compound  symmetry  case  theory  mean atomic volume [Å^3/atom]  experiment
galena (PbS)  Fm-3m  +1% biaxial strain in the (111) plane  PET-OMAD-S (machine-learned potential)  26  unstrained PbS (Fm-3m): volume = 26.06 Å³/atom (250 K, diffraction)